DFT results

At the r2SCAN+rVV10 level, K3SbS4 (space group I-43m, #217) shows a formation energy of -1.07 eV/atom.
According to r2SCAN+U, Sr2CuO6H6 (space group P21/c, #14) (remark: the magnetic order is undecided) has a largest atomic moment of 0.68 μB, a magnetisation of 0.00 T and a lead of parallel spins over the best other order of 0.0 meV per magnetic atom.
According to r²SCAN, the (11-1) surface of ScTa(PO4)2(SO4) (space group Cc) (remark: may be polar) has a surface energy of 0.89 J/m2.
At the Boltzmann equation in r2SCAN level, Al2Zn2S5 (space group C2, #5) (temperature: 300) shows a mean lattice thermal conductivity at 300 K by the Boltzmann equation in r2SCAN of 8.93 W/(m K), a lattice thermal conductivity in its worst direction at 300 K by the Boltzmann equation in r2SCAN of 8.01 W/(m K), a ratio of the best direction's lattice thermal conductivity to the worst's at 300 K by the Boltzmann equation in r2SCAN of 1.27, a mean width of the phonons, as a share of their frequency, in r2SCAN at 300 K of 1.2 % and a share of the lattice thermal conductivity that is tunnelling between modes in r2SCAN at 300 K of 1.02 %.
At the r2SCAN+rVV10 level, YTlSe2 (space group R-3m, #166) shows a net magnetic moment of 0.00 μB/atom.
At the G0W0@r2SCAN level, Sr2Au3Sb (space group Imm2) (start: r²SCAN) shows a lifetime of electrons at 2 eV by G0W0 of 8.7 fs, an inelastic mean free path of electrons at 2 eV by G0W0 of 3.7 nm, a lifetime of holes at 2 eV by G0W0 of 5.9 fs, an inelastic mean free path of holes at 2 eV by G0W0 of 2.7 nm and an inelastic mean free path of electrons at 5 eV by G0W0 of 0.9 nm.
At the Meep, on r2SCAN level, Zr3O (space group Cmmm, #65) shows a contrast of the mask's dense lines of 93.5 % and a mask's difference in best focus between two pitches of 10.4 nm.
According to r²SCAN, fergusonite NbLaO4 has a volume of 14.0 Å³/atom. Experimentally, it has a volume of 13.85 Å³/atom (diffraction).
At the phonons alone in r2SCAN, at 300 K level, perovskite-type Rh3ScB shows a mean free path of electrons at 300 K in r2SCAN, with any correction for spin-orbit coupling of 5.0 nm and a phonon-limited resistivity at 300 K of 27.97 μΩ cm.
According to G0W0@r2SCAN, SnNi4Sc (space group F-43m, #216) has a lifetime of electrons at 2 eV by G0W0 of 8.8 fs, an inelastic mean free path of electrons at 2 eV by G0W0 of 1.69 nm, an inelastic mean free path of electrons at 5 eV by G0W0 of 0.6 nm, a lifetime of holes at 2 eV by G0W0 of 2.3 fs and an inelastic mean free path of holes at 2 eV by G0W0 of 0.4 nm.
According to HSEsol, SnIn4S8 (space group R3m, #160) (remark: without LO-TO splitting) has a highest zone-center phonon frequency of 364 cm-1.
At the r2SCAN+rVV10 level, thortveitite-type Sc2Ge2O7 (space group C2/m) shows a volume of 12.4 Å³/atom.
According to r²SCAN, the (101) surface of MgAlSi (space group Pnma) has a surface energy of 0.77 J/m2.
At the r2SCANh level, ZnBeGe2As4 (space group I-4, #82) shows a theoretical band gap of 1.39 eV.
According to r²SCAN, Co4Mn3Ge (space group I4/mmm, #139) has a volume of 12.1 Å³/atom.
At the r²SCAN level, Y10Ge3Bi3 (space group P-62m, #189) shows a shear modulus of 42 GPa and a Young's modulus of 105 GPa.
According to r2SCAN+U, a (100)-oriented surface of spinel Ni2GeO4 has a surface energy of 1.66 J/m2.
According to r2SCAN+rVV10, a (13-3)-oriented surface of GaAg2Te3 (space group Cc, #9) has a surface energy of 0.43 J/m2.
According to r²SCAN, a (100)-oriented surface of NbHfC2 (space group I41/amd, #141) has a surface energy of 1.65 J/m2.
At the PBEsol with ACBN0's U's level, tetragonal Cr2CuO4 (space group I41/amd, #141) shows a theoretical band gap by ACBN0 of 0.16 eV.
At the ensemble Monte Carlo (on r2SCAN's valleys corrected by HSE06) level, Bi2GeO5 (space group Cmc21) shows a fall of the electrons' velocity between the field of its maximum and twice that field at 600 K of 21 %, a maximum drift velocity of electrons at 600 K of 0.839 10⁷ cm/s, a field at which electrons reach 90% of their maximum velocity at 600 K of 900 kV/cm, an electron mobility along the field by Monte Carlo at 600 K of 10 cm²/(V s), a field at the electrons' peak velocity at 600 K of 1300 kV/cm and a mean energy of electrons at 100 kV/cm and 600 K of 0.080 eV.
At the r²SCAN level, Ta2CdBa3O9 (space group P-3m1, #164) shows an electronic permittivity by r2SCAN of 4.38.
At the r²SCAN level, a (210)-oriented surface of In2MgS4 (space group P4122, #91) shows a surface energy of 0.58 J/m2.
According to r2SCAN+rVV10, SrSn3Te4 (space group R-3m) has a shear modulus of 28 GPa and a Young's modulus of 68 GPa.
At the r²SCAN level, Fe4NbHf (space group F-43m, #216) shows a formation energy of -0.13 eV/atom.
At the HSE level, GeSiSe3 (space group C2/m, #12) shows a theoretical least direct gap of 1.59 eV.
According to r²SCAN, the (11-1) surface of Ag2GeS3 (space group Cc) has a surface energy of 0.35 J/m2.
According to PET-MAD, NaTl-type CdLi (temperature: 600) has a difference between the largest and the smallest expansion along the cell's axes, from 300 K to 600 K, in dynamics under a universal potential of 0.0 10⁻⁶/K.
At the r²SCAN level, FeB-type HfB (space group Pnma) shows a lowest optical vibration at Γ of 129 cm⁻¹ and a highest vibration at Γ, without the longitudinal shift of 645 cm⁻¹.
According to r2SCANh, hexagonal Li2O2 (space group P63/mmc) has a static dielectric constant of 8.5.
According to strained cells' levels (r2SCAN, without spin-orbit coupling), Ba4Bi2O (space group I4mm) (temperature: 600, bands: hse06, carriers: holes, doping: 19) has a holes' deformation potential of 2.5 eV.
According to r2SCAN, Reuss's bound at 300 K, CuMoTi2 (space group P4/mmm, #123) has a Reuss bulk modulus at 300 K by r2SCAN of 145.8 GPa.